| formula | space group | theory | remark | volume per atom [Å³ per atom] | experiment |
|---|---|---|---|---|---|
| BiRuO3 | R3c | MACE-MPA-0 (machine-learned potential) | - | 13 | - |
| Ca6SnPbO2 | Fm-3m | MACE-MPA-0 (machine-learned potential) | - | 23 | - |
| Al2Cu | P-3m1 | DFT-PBEsol | - | 14 | Al2Cu (I4/mcm): volume 14.96 Å³/atom (diffraction) |
| NbV2MoO6 | R3 | PET-OMat-S (machine-learned potential) | doubtful: it relaxed to a cell whose proportions differ from the given one's by over 8% | 12 | - |
| Na3LiScNbN4 | Pm | PET-OMat-S (machine-learned potential) | - | 16 | - |
| Cd2STe | P3m1 | Stillinger-Weber (force field) | - | 29 | - |
| AgSb | P4/mmm | DFT-PBE | - | 23 | - |
| WMo4 | Fmmm | DFT-PBEsol | - | 15 | - |
| α-PtO2 | P-3m1 | DFT (LDA) | - | 11 | - |
| Al4BAs5 | R3m | GFN1-xTB (tight binding) | - | 20 | - |
| CdHgSe2 | P3m1 | Stillinger-Weber (force field) | - | 28 | - |
| Pb5Se4Te | R-3m | DFT-PBEsol | - | 29 | - |
| MgAgLuB6 | Amm2 | DFT-PBEsol | - | 10 | - |
| Nb2W3Mo2 | C2/m | MACE-MPA-0 (machine-learned potential) | - | 16 | - |
| Hf3ZrAl12 | Amm2 | DFT-PBEsol | doubtful: it relaxed to a cell whose proportions differ from the given one's by over 8% | 17 | - |
| MgIn2SnN4 | Pm | MACE-MPA-0 (machine-learned potential) | - | 15 | - |
| monoclinic Li2ZrO3 | - | MACE-MPA-0 (machine-learned potential) | - | 10 | - |
| CuNi3 | Pm-3m | PET-OMat-S (machine-learned potential) | - | 11 | - |
| Ge2BiSbTeSe4 | Cm | SevenNet-0 (machine-learned potential) | - | 29 | - |
| ScAlN2 | P3m1 | DFT-PBE | - | 13 | - |
| Ti2AlSi3 | Amm2 | PET-OMAD-S (machine-learned potential) | - | 14 | - |
| ScHfAg2 | P4/mmm | rev-vdW-DF2 | - | 20 | - |
| monoclinic Fe3Se4 | - | MACE-MPA-0 (machine-learned potential) | - | 16 | volume 17.70 Å³/atom (diffraction) |
| In2GaAs3 | Imm2 | DFT-PBEsol | - | 26 | - |